{"compound": "monoclinic Ba2BiTaO6", "space_group": "C2/m", "method": "r2SCAN", "volume per atom [A^3/atom]": 16}
{"compound": "TlAlF4", "space_group": "C2/c", "method": "r2SCAN", "volume per atom [A^3/atom]": 14, "experiment": "TlAlF4 (P4/mmm): volume 14.23 Å³/atom (diffraction)"}
{"compound": "orthorhombic scandium sesquiselenide", "space_group": "Pnma", "method": "r2SCAN+rVV10", "volume per atom [A^3/atom]": 23}
{"compound": "monoclinic Li7W5O16", "space_group": "Cm", "method": "r2SCAN", "volume per atom [A^3/atom]": 10}
{"compound": "cubic USn3", "space_group": "Pm-3m", "method": "r2SCAN", "volume per atom [A^3/atom]": 26, "experiment": "volume 24.49 Å³/atom (diffraction)"}
{"compound": "tetragonal KAg2As2", "space_group": "I4/mmm", "method": "r2SCAN", "volume per atom [A^3/atom]": 22}
{"compound": "wollastonite-type calcium metagermanate", "method": "r2SCANh", "volume per atom [A^3/atom]": 14, "experiment": "volume 14.31 Å³/atom (diffraction)"}
{"compound": "orthorhombic ZnGa3ON3", "space_group": "Pmn2_1", "method": "r2SCAN", "volume per atom [A^3/atom]": 11}
{"compound": "tetragonal AgIn2AsS2", "space_group": "I-4m2", "method": "r2SCAN+rVV10", "volume per atom [A^3/atom]": 26}
{"compound": "MgHgTe2", "space_group": "R3m", "method": "r2SCAN", "volume per atom [A^3/atom]": 35}
{"compound": "Ca2CoReO6", "space_group": "P21/c", "method": "r2SCAN+U", "volume per atom [A^3/atom]": 12}
{"compound": "orthorhombic BaMn2O3", "space_group": "Immm", "method": "r2SCAN", "volume per atom [A^3/atom]": 14, "experiment": "volume 14.23 Å³/atom (diffraction)"}